Calculated properties

[DFT (PBEsol)] ScCl3 [R-3, rhombohedral]: lattice parameter along the a axis = 6.361 angstrom, cell length c = 18.898 angstrom [observed: a = 6.384, c = 17.78 Å (BiI3 type)]
[r2SCAN0] geikielite (MgTiO3) [R-3]: lattice parameter along the a axis = 5.021 angstrom, cell length c = 13.786 angstrom [observed: a = 5.057, c = 13.903 Å (powder X-ray diffraction)]
[r2SCANh] rock salt RbF [Fm-3m, cubic]: calculated bandgap energy = 7.35 eV [observed: band gap 10.3 eV]
[DFT (PBE)] KH [Fm-3m]: calculated bandgap energy = 3.43 eV